Computed values

[r²SCAN] ScTiGe [P4/nmm]: a-axis lattice constant = 3.901 Å, c-axis lattice parameter = 7.296 Å, density = 4.950 g/cc, average distance from each atom to its closest neighbor = 2.764 Å, avg. distance from Ge to its 9 NNs = 2.789 Å
[r²SCAN] In2GaAlAs3P [Cm], biaxially strained by +1% in the (001) plane: total energy per atom referenced to zero strain = 1.848 meV per atom, average in-plane stress (tensile positive) = 1.180 GPa
[LDA] RbZnAs [P63/mmc]: computed minimum direct band gap = 0.317 eV
[HSE] Ti6In2N [Fm-3m]: computed electronic band gap = 0.00 eV
[PET-MAD-S 1.6 (machine-learned potential)] NaBrF2 [P63/mmc]: V/N = 18.1 A^3/atom
[WC] PdNi2Al [P4/mmm], under 5 GPa pressure: total magnetic moment per atom = 0.16 Bohr magnetons per atom
[rMS-RPBEl] Ru2AuAl3 [P4/mmm], at the lattice parameters of Ru2CuAl3: DOS within ~0.2 eV of EF = 0.220 states/eV per atom
[HSE] Ga2AlIn2Sb5 [R3m]: V/N = 31.4 A^3/atom
[r²SCAN] beryllia (BeO) [P42/mnm], under uniaxial strain of +4.5% in the [100] direction, other dimensions fixed: total energy per atom referenced to zero strain = 15.26 meV per atom, longitudinal stress in uniaxial tension (+) or compression (−) = 14.92 GPa
[GGA-PBEsol] MgY2ZrN4 [I-42m]: enthalpy of formation = -1.39 eV atom⁻¹
[GGA-PBEsol] V2AsC MAX phase: V/N = 11.5 A^3/atom
[optB88-vdW] cubic CaFeO3 [Pm-3m], on the lattice of SrFeO3: DOS within ~0.2 eV of EF = 0.243 states/eV per atom, spin polarisation near the Fermi level = -34.16 %, highest spin magnetic moment among all atomic sites = 2.815 μ_B [experiment: CaFeO3 (Pnma): ordered moment = 3.5 μB (for Fe, the larger of two Fe moments, in a spiral model, at 15 K, by neutron diffraction, on a powder)]
[r²SCAN] molybdenum (Mo), ε_[110] = -1%, uniaxial: electron-phonon coupling parameter = 0.418, electronic mean free path at room temperature = 13.37 nm [experiment: Mo (bcc, Im-3m): electron–phonon coupling constant = 0.41 (by McMillan's formula, Coulomb pseudopotential taken as 0.13)]
[r²SCAN] ordered Rb0.75K0.25H [Cmmm]: one-third of the trace of the high-frequency dielectric tensor = 2.628, mean long-wavelength refractive index = 1.621
[HSE06+D3] SBr [Aea2], under 6 GPa pressure: a-axis lattice constant = 13.19 Å, cell length b = 5.851 Å, c-axis lattice parameter = 4.655 Å, density = 4.139 g/cc, average distance from each atom to its closest neighbor = 2.079 Å, shortest Br nearest-neighbour distance = 2.231 Å [experiment: SBr (Aea2): a = 13.49, b = 6.788, c = 5.245 Å (diffraction, on the paper's own axes)]
[LDA] carbon dioxide (CO2) [P43212]: V/N = 7.3 A^3/atom [experiment: CO2 (Pa-3): volume = 14.82 Å³/atom (150 K, diffraction)]
[HSE] LaCuP2 [I-4m2] (remark: doubtful: it includes the strain energy of another functional's geometry): enthalpy of formation = -0.97 eV atom⁻¹
[r2SCAN+rVV10] Sr2CoO2Cl2 [I4/mmm]: enthalpy of formation = -2.51 eV atom⁻¹
[r²SCAN] Ag2ZnGeS3Te [Cm], at the lattice parameters of Ag2ZnSnS3Te (remark: without LO-TO splitting): maximum zone-center phonon frequency (no LO-TO splitting) = 333 cm^-1
[HSE] ordered Mg0.75Cd0.25O [C2/m], at the lattice parameters of Mg3ZnO4: computed minimum direct band gap = 5.055 eV
[r2SCAN+D4] ZnAlBO4 [I-4]: static dielectric constant ε0 = 6.7
[HSE] Cu2ZrS3 [C2/m]: computed electronic band gap = 1.52 eV
[HSE] NiAs-type barium monoxide, biaxially strained by -3% in the (11-20) plane: computed electronic band gap = 3.77 eV [experiment: unstrained BaO (Fm-3m): band gap = 3.8 eV]
[AM05] Pb2Hg2Zn3Te7 [R3m]: computed electronic band gap = 0.57 eV
[OFR2] AuAs [Imma], at the lattice parameters of AuP: DOS within ~0.2 eV of EF = 0.023 states/eV per atom
[LDA] Bi4Te4SeS [P2/m]: enthalpy of formation = -0.28 eV atom⁻¹
[OFR2] CuSn2 [Fm-3m]: V/N = 21.7 A^3/atom
[r²SCAN] OsPd5 [Cmmm] (remark: without LO-TO splitting): maximum zone-center phonon frequency (no LO-TO splitting) = 224 cm^-1
[PET-OMAD-S (machine-learned potential)] Ba2Au [P-3m1]: V/N = 47.7 A^3/atom
[LDA] YAP (yttrium monoaluminate): one-third of the trace of the high-frequency dielectric tensor = 4.160, mean long-wavelength refractive index = 2.039 [experiment: electronic permittivity = 3.677 (orthorhombic distorted perovskite (Pbnm), single crystal, along a, 300 K, spectroscopic ellipsometry), refractive index = 1.97 (mean index)]
[DD-RSH-CAM] Rb2RuO2Cl4 [I4/mmm]: computed minimum direct band gap = 5.258 eV
[HSE] wurtzite CdS [P63mc], -2% uniaxial strain along [0001]: computed electronic band gap = 2.23 eV [experiment: unstrained CdS (P63mc): band gap = 2.42 eV]